Computed values

[DFT-r2SCAN] Al₃AsSb₂ (P3m1), at 2 GPa: cell volume per atom = 26.4 A^3/atom
[SevenNet-0 (machine-learned potential)] calcium aluminum oxide Ca₂AlO₄ (I4/mmm): cell volume per atom = 11.8 A^3/atom
[rev-vdW-DF2] 1T-HfS2 (P-3m1): cell volume per atom = 22.1 A^3/atom
[DFT-PBEsol] In4GaN5 (C2/m): cell volume per atom = 12.0 A^3/atom
[r2SCAN+D3(BJ)] As₃P (P1̄): cell volume per atom = 22.5 A^3/atom
[DFT-PBEsol] AlSiCN (P3m1), +3% biaxial strain in the (11-20) plane: cell volume per atom = 10.9 A^3/atom
[r2SCAN+rVV10] MgFe2O3 (C2/m), at 1.5 GPa (remark: not the ground state): cell volume per atom = 9.5 A^3/atom
[SevenNet-0 (machine-learned potential)] intermetallic Ni₄Au (C2/m): cell volume per atom = 12.6 A^3/atom
[DFT-HSE06] intermetallic ZrCuAg₂ (I4/mmm): cell volume per atom = 17.4 A^3/atom
[DFT-r2SCAN] Al₃PAs₂ (P3m1), at 1.5 GPa: cell volume per atom = 21.7 A^3/atom
[PET-OMat-S (machine-learned potential)] intermetallic CoIrAg (I4mm): cell volume per atom = 14.4 A^3/atom
[PET-OMat-S (machine-learned potential)] gadolinium gallium carbide Gd₃GaC (Pm3̄m): cell volume per atom = 23.7 A^3/atom
[DFT (LDA)] chalcopyrite ZnGeAs₂ (I4̄2d): cell volume per atom = 22.4 A^3/atom [measured: volume 22.40 Å³/atom (diffraction)]
[DFT-r2SCAN] gallium aluminum phosphide GaAlP₂ (P3m1): cell volume per atom = 20.4 A^3/atom
[BEEF-vdW] indium telluride In₃Te₄ (R3̄m), +1.5% uniaxial strain along [1-100]: cell volume per atom = 33.7 A^3/atom
[r2SCAN+rVV10] SiTe (Cmc2₁): cell volume per atom = 28.7 A^3/atom